crystal & symmetry & system & method & calculated band gap Eg [eV] & lab value \\
\hline
ordered Sc0.5In0.5N & #115 & - & r2SCANh & 2.34 & - \\
akimotoite (MgSiO3) & #148 & - & BLYP & 6.26 & MgSiO3 (enstatite, Pbca): band gap 8.8 eV (300 K, normal-incidence specular reflectance) \\
KBr & #225 & in the unit cell of KCl & GGA-PBEsol & 4.77 & unstrained KBr (phase not stated): band gap 7.4 eV (from Wannier series limit, n=1 and 2 lines, optical exciton series) \\
ZnTe & F-43m & - & B3LYP & 2.57 & band gap 2.2 eV (cubic, 298 K) \\
cubic BAs & - & +1.2% biaxial strain parallel to (110) & GW (G0W0@PBE) & 1.68 & unstrained BAs (cubic, F-43m): band gap 1.81 eV \\
A15 V3Ge & #223 & - & PBE+SOC & 0.00 & band gap 0 eV (A15, a metal, no gap) \\
wurtzite AlN & - & +1% biaxial strain parallel to (0001) & HSE06@PBE & 5.30 & unstrained AlN (wurtzite, P63mc): band gap 6.2 eV (300 K, direct) \\
2H-SnS2 & #164 & +0.5% biaxial strain parallel to (0001) & GW (G0W0@PBE) & 1.86 & unstrained SnS2 (2H, P-3m1): band gap 2.2 eV (indirect) \\
LiZnP & #216 & -2.25% axial strain in the [111] direction & WC & 1.04 & unstrained LiZnP (F-43m): band gap 2.12 eV (95 K) \\
CsAu & #221 & - & r²SCAN & 1.31 & optical gap 2.6 eV (optical absorption) \\
B2NAs & P-4m2 & +1% biaxial strain in the (001) plane & DFT-LDA & 0.00 & - \\
tetragonal BaO2 & I4/mmm & - & GW (G0W0@PBE) & 3.95 & - \\
AlB2-type NbB2 & #191 & under an applied pressure of 2 GPa & GGA-PBE & 0.00 & NbB2 (P6/mmm) at ambient pressure: band gap 0 eV (a metal, no gap) \\
MgGeN2 & #160 & +2.4% biaxial strain parallel to (0001) & GGA-PBE & 0.00 & MgGeN2 (Pna21): band gap 4.28 eV (film, optical transmittance) \\
CoIr2Al3 & #164 & - & GGA-PBEsol & 0.00 & - \\
Nb3W3Al2 & #155 & - & GGA-PBEsol & 0.00 & - \\